1. cesium chromium chloride (Cs2CrCl4) (space group Cmce): DFT-HSE06 theoretical bandgap 3.1 eV
2. Mn2PtGe (space group P4/mmm): DFT-r2SCAN (remark: metallic, and in good metals electrons carry most of the heat) Pugh ratio (K/G) 2.31, speed of sound (longitudinal) 4.41 km s⁻¹, vt 2.31 km s⁻¹, vm 2.58 km s⁻¹, Debye temperature 313 K, glass limit of κ_lat 0.83 W/m·K
3. Ca2IrGa12 intermetallic (space group P4/mmm): DFT-r2SCAN ε′(633 nm) 2.8, Im(ε) at 633 nm 26
4. C6H16Cl6N4O4Re (space group P-1): r²SCAN+rVV10 dNN(H–O) 0.97 Å, dNN(N–H) 1.03 Å, dNN(H–C) 1.08 Å, dNN(N–C) 1.34 Å, dNN(H–Cl) 2.25 Å, dNN(Re–Cl) 2.35 Å
5. CoAl2Si2 (space group C2/m): DFT-r2SCAN orbital-resolved DOS at EF for Co 3d (eV⁻¹ per Co atom) 0.39, orbital-resolved DOS at EF for Al 3p (eV⁻¹ per Al atom) 0.15, orbital-resolved DOS at EF for Si 3p (eV⁻¹ per Si atom) 0.16
6. C18H12 (space group P2_1/c): r²SCAN+rVV10 2p orbital population per C atom (occupied states) 3.1, carbon 2p band centre (filled states only, valence band top at zero) -5.38 eV, 1s orbital population per H atom (occupied states) 0.7, hydrogen 1s band centre (filled states only, valence band top at zero) -6.26 eV
7. nickel indium selenide (NiInSe2) (space group Cc): DFT-r2SCAN elastic constant C46 -1.2 GPa
8. YCu6O8 (space group Fm-3m): DFT-r2SCAN (remark: metallic, and in good metals electrons carry most of the heat) Pugh ratio (K/G) 3.18, speed of sound (longitudinal) 6.35 km s⁻¹, vt 2.99 km s⁻¹, vm 3.37 km s⁻¹, Debye temperature 425 K, glass limit of κ_lat 1.2 W/m·K
9. C11H17NO3S (space group P-1): r²SCAN+rVV10 density-of-states mass of conduction electrons 14 mₑ, effective density of states for electrons at T = 300 K 1.4e+21 per cm³, energy of the next conduction band above the lowest one 0.00 eV, mh* 11 mₑ, valence-band density-of-states effective mass 11 mₑ, effective density of states for holes at T = 300 K 9.3e+20 per cm³
10. HfZrNiSi2 (space group C2/m): DFT-r2SCAN size of the Zr NMR quadrupolar coupling CQ 16.1 MHz, maximum zirconium nuclear quadrupole resonance (NQR) frequency 4.55 MHz, Vzz at the Ni nucleus 2.00 ×10²¹ V/m², η of the EFG at Ni 0.30, size of the Ni NMR quadrupolar coupling CQ 7.83 MHz, maximum nickel nuclear quadrupole resonance (NQR) frequency 3.97 MHz
11. Ba3 F2 Mn2 O14 V4 (space group C2/m): DFT-HSE06 theoretical bandgap 3.9 eV
12. Ni8 P1 Si2 (space group Immm): DFT-r2SCAN Vzz at the Si nucleus -0.33 ×10²¹ V/m², η of the EFG at Si 0.33, Vzz at the P nucleus 2.12 ×10²¹ V/m², η of the EFG at P 0.20
13. Br1 Cl3 Pu2 (space group C2/m): r²SCAN+U energy above the convex hull 39 meV per atom, density 5.51 g cm⁻³
14. β-NaHSO4: DFT-r2SCAN density-of-states mass of conduction electrons 0.55 mₑ, effective density of states for electrons at T = 300 K 1e+19 per cm³, energy of the next conduction band above the lowest one 1.63 eV, mh* 19 mₑ, valence-band density-of-states effective mass 23 mₑ, effective density of states for holes at T = 300 K 2.7e+21 per cm³
15. cesium potassium tin oxide (CsKSn2O3) (space group R-3m): r²SCAN+rVV10 shifted to the HSE06 gap theoretical absorption onset relative to the band gap 0.02 eV, energy at which direct absorption first reaches 10 per micrometre 3.15 eV, direct contribution to the absorption coefficient at 589 nm 4.4 per μm, limiting efficiency of a 0.5-micrometre-thick solar cell based on the direct absorption spectrum 27.1 %
16. cobalt aluminum sulfide (Co4AlS8) (space group F-43m): DFT-r2SCAN dNN(Co–S) 2.21 Å, dNN(Al–S) 2.26 Å
17. Ba2AgSi3 (space group Fmmm): DFT-r2SCAN orbital-resolved DOS at EF for Ba 5d (eV⁻¹ per Ba atom) 0.26, orbital-resolved DOS at EF for Ag 4d (eV⁻¹ per Ag atom) 0.012, orbital-resolved DOS at EF for Si 3p (eV⁻¹ per Si atom) 0.12
18. potassium thorium plutonium selenide (K4ThPu3Se8) (space group R-3m): r²SCAN+rVV10 orbital-resolved DOS at EF for Th 6d (eV⁻¹ per Th atom) 0.11, orbital-resolved DOS at EF for Th 5f (eV⁻¹ per Th atom) 0.11, orbital-resolved DOS at EF for Pu 6d (eV⁻¹ per Pu atom) 0.16, orbital-resolved DOS at EF for Pu 5f (eV⁻¹ per Pu atom) 2.80, orbital-resolved DOS at EF for Se 4p (eV⁻¹ per Se atom) 0.024
19. Cu2Te2O5Cl2 (space group P-4): DFT-r2SCAN energy above the convex hull 0.0 meV per atom, atomization energy per atom 3.59 eV atom⁻¹, density 4.73 g cm⁻³, formation energy per atom including spin-orbit coupling -0.936 eV atom⁻¹
20. Ag2 La1 Sb1 Se4 (space group Imma): r²SCAN+rVV10 shifted to the HSE06 gap n(0) 3.62, optical permittivity ε_opt 13.1, n(589 nm) 4.72, static electronic birefringence 0.073, 589 nm birefringence 0.419, energy at which direct absorption first reaches 1 per micrometre 1.50 eV
21. hcp Zn (space group P63/mmc): DFT-r2SCAN (remark: metallic, and in good metals electrons carry most of the heat) Wiedemann–Franz electronic thermal conductivity at 300 K 120 W/m·K, Pugh ratio (K/G) 1.80, speed of sound (longitudinal) 4.29 km s⁻¹, vt 2.42 km s⁻¹, vm 2.69 km s⁻¹, Debye temperature 330 K, glass limit of κ_lat 0.86 W/m·K; vs lab value: longitudinal speed of sound 4187 m/s (293 K), transverse speed of sound 2.44 km/s (polycrystal, 295 K), mean speed of sound 2.708 km/s (Debye average of CRC Handbook measured speeds), Debye temperature 327 K (low-temperature value)
22. C24H24Cl2CuN8O10 (space group P-1): r²SCAN+rVV10 energy above the convex hull 493 meV per atom, atomization energy per atom 4.65 eV atom⁻¹, density 1.76 g cm⁻³
23. MnFe5 intermetallic (space group Cmmm): DFT-r2SCAN orbital-resolved DOS at EF for Mn 3d (eV⁻¹ per Mn atom) 0.65, orbital-resolved DOS at EF for Fe 3d (eV⁻¹ per Fe atom) 0.66
24. C6 Co1 Cs2 Li1 N6 (space group Fm-3m): DFT-r2SCAN dE_g/dP 54.5 meV/GPa, theoretical slope of Eg versus the natural logarithm of volume -1.55 eV, theoretical hydrostatic deformation potential of the lowest direct gap (dE/d ln V) -1.75 eV, bulk modulus −V(∂P/∂V) 28.4 GPa